Q: What does derived from a Pourbaix diagram (r2SCAN+U, with tabulated energies of ions and oxides) give for Bi2Mn3O9 [I23, cubic]?
A: The maximum aqueous decomposition free energy per manganese atom between 0.6 and 1.5 V at pH 14 is 1.23 eV.